## PtCdAg2 (space group P4mm)
hybrid DFT (HSE06) results
theoretical E_gap: 0.00 eV

## Ba2ZnWO6 (barium zinc tungstate) (space group Fm-3m)
DFT (PBEsol) results
theoretical E_gap: 2.94 eV

## Tl2ZnSiTe4 (space group I-42m)
hybrid DFT (HSE06) results
theoretical E_gap: 1.00 eV

## CsSiSe3 (space group P-1)
hybrid DFT (HSE06) results
theoretical E_gap: 2.42 eV

## Y2ZrIn2 (space group Immm)
hybrid DFT (HSE06) results
theoretical E_gap: 0.00 eV

## ZrWVN2 (space group Cc)
DFT (r2SCAN) results
theoretical E_gap: 0.00 eV

## NaAg2GaCl6 (space group R3), at the lattice parameters of NaAg2InCl6
evGW0@r²SCAN results
theoretical E_gap: 4.52 eV

## Li3TaO4 (trilithium tantalate) (space group C2/m)
rMGGAC results
theoretical E_gap: 3.43 eV
lab value: Li3TaO4 (alloy, Fm-3m): band gap = 4.65 eV